First-principles data

optB86b-vdW predicts that CSi3 (C2/m, no. 12) has a near-Fermi-level density of states (DOS, window half-width ≈ 0.2 eV) of 0.257 states/eV per atom.

DFT (r2SCAN) gives AsC2PTi4 (P-6m2, no. 187) a near-Fermi-level density of states (DOS, window half-width ≈ 0.2 eV) of 0.615 states/eV per atom.

r2SCAN+rVV10 predicts that Al3Mg (I4/mmm, no. 139) (lattice parameters set to VAl3 values) has a near-Fermi-level density of states (DOS, window half-width ≈ 0.2 eV) of 0.327 states/eV per atom and a ⟨vF⟩ of 13.25 10⁵ m/s.

DFT (r2SCAN) gives F6FeMg (R-3, no. 148) (under biaxial strain of +2.4% in the (0001) plane) (remark: doubtful: two programs disagree under PBEsol) a near-Fermi-level density of states (DOS, window half-width ≈ 0.2 eV) of 0.579 states/eV per atom, a spin polarization ratio near the Fermi energy of 100 % and a maximum spin magnetic moment on a single atom of 3.392 Bohr magnetons.

DFT (r2SCAN) gives GaRhSr (P4/nmm, no. 129) (under biaxial strain of +1.5% in the (001) plane) a near-Fermi-level density of states (DOS, window half-width ≈ 0.2 eV) of 0.212 states/eV per atom, a ΔE vs. the undeformed cell of 4.095 meV atom⁻¹ and a mean biaxial stress (tension positive) of 1.859 GPa.

revTPSS gives BaF6Ir (R-3m, no. 166) a near-Fermi-level density of states (DOS, window half-width ≈ 0.2 eV) of 0.856 states/eV per atom, a spin polarization ratio near the Fermi energy of -98.78 % and a maximum spin magnetic moment on a single atom of 0.702 Bohr magnetons.

BEEF-vdW gives C2Hf4SSi (P-6m2, no. 187) a near-Fermi-level density of states (DOS, window half-width ≈ 0.2 eV) of 0.346 states/eV per atom.

DFT (r2SCAN) gives Au2GaSc (Fm-3m, no. 225) a near-Fermi-level density of states (DOS, window half-width ≈ 0.2 eV) of 0.407 states/eV per atom, a ⟨vF⟩ of 7.952 10⁵ m/s, an unscreened plasma energy averaged over polarisation directions of 6.418 eV and an orientationally averaged ρλ figure of merit of 10.50 10⁻¹⁶ Ω m².

DFT (PBEsol) predicts that AlPt2Sc3 (Immm, no. 71) (under biaxial strain of -3% in the (001) plane) has a near-Fermi-level density of states (DOS, window half-width ≈ 0.2 eV) of 0.634 states/eV per atom, a ΔE vs. the undeformed cell of 19.19 meV atom⁻¹ and a mean biaxial stress (tension positive) of -5.863 GPa.

r2SCAN+SOC predicts that ordered CaIn0.5Ga0.5P (P4mm, no. 99) (under 3 GPa pressure) has a near-Fermi-level density of states (DOS, window half-width ≈ 0.2 eV) of 0.235 states/eV per atom.

When unstrained Cu4InMn (P63mc) is measured, the ordered moment is 4.5 μB (for Mn, at 22 K, by neutron diffraction). SCAN+rVV10 gives Cu4InMn (F-43m, no. 216) (uniaxial [110] strain of +3%) a near-Fermi-level density of states (DOS, window half-width ≈ 0.2 eV) of 0.311 states/eV per atom, a spin polarization ratio near the Fermi energy of 25.45 % and a maximum spin magnetic moment on a single atom of 4.169 Bohr magnetons.

DFT (PBEsol) predicts that Mo3Al2 (P4/mbm) has a near-Fermi-level density of states (DOS, window half-width ≈ 0.2 eV) of 0.839 states/eV per atom.